Simulation summary

We ran PBE+D3(BJ) on Bi2Sb2S3Te3 [Cm] and found that its E$_f$ is -0.26 eV/atom. When ZnCu (Pm-3m) is measured, the formation enthalpy is -23.45 kJ/mol (β′, 298 K). We ran revPBE+D3(BJ) on β-brass (ZnCu) (remark: doubtful: it includes the strain energy of another functional's geometry) and found that its E$_f$ is -0.07 eV/atom. In experiments on TaLiO3 (rhombohedral, R3c), the formation enthalpy is -1416 kJ/mol, or -2.935 eV/atom (powder, 298 K, oxide melt solution calorimetry with thermochemical cycle). When TaLiO$_3$ [C2/m] is calculated with DFT (PBEsol), the E$_f$ is -2.73 eV/atom. When Al$_2$GaAsSb$_2$ [Imm2] is calculated with DFT (PBEsol), the E$_f$ is -0.18 eV/atom. We ran WC on Na$_2$K$_2$PCl [Pmn2$_1$] and found that its E$_f$ is -0.90 eV/atom. Measurements on Sb2Se3 (Pnma) find a formation enthalpy of -127 kJ/mol (orthorhombic). When orthorhombic Sb$_2$Se$_3$ [Pnma] is calculated with SevenNet-0+D3(BJ) (machine-learned potential), the E$_f$ is -0.30 eV/atom. When GaBP2 [R3m] is calculated with PET-OMat-S (machine-learned potential), the E$_f$ is -0.16 eV/atom. When a nanosheet of ordered ZrSe$_{1.5}$S$_{0.5}$ [Cm] (1L) is calculated with revTPSS (remark: doubtful: it includes the strain energy of another functional's geometry), the E$_f$ is -1.45 eV/atom. When NbSiC$_2$ [P6$_3$mc] is calculated with DFT (PBE) (remark: doubtful: it includes the strain energy of another functional's geometry), the E$_f$ is 0.11 eV/atom. When ZnIn2TeSe3 [Cm] is calculated with PET-OMat-S (machine-learned potential), the E$_f$ is -0.54 eV/atom. When LiNaCs$_2$SiO$_4$ [P1] is calculated with DFT (PBE), the E$_f$ is -2.08 eV/atom. We ran DFT (PBEsol) on YAlSc4In2N8 [C2/m] and found that its E$_f$ is -1.31 eV/atom. When ordered Bi$_4$Te$_{0.5}$Se$_{2.5}$ [P2/m] is calculated with PET-OMAD-S+D3(BJ) (machine-learned potential), the E$_f$ is -0.25 eV/atom. When tetragonal double perovskite GaSr$_2$SbO$_6$ is calculated with DFT (r2SCAN), the E$_f$ is -2.47 eV/atom. Experimentally, MoSi2 (I4/mmm) has a formation enthalpy of -31.48 kcal/mol (298 K). When beta-MoSi2 [P6222] is calculated with PET-MAD-S 1.6 (machine-learned potential), the E$_f$ is -0.43 eV/atom. Experimentally, VO2 (P21/c) has a formation enthalpy of -713 kJ/mol (298 K). We ran WC on VO$_2$ [Pnma] (remark: doubtful: it includes the strain energy of another functional's geometry) and found that its E$_f$ is -2.41 eV/atom.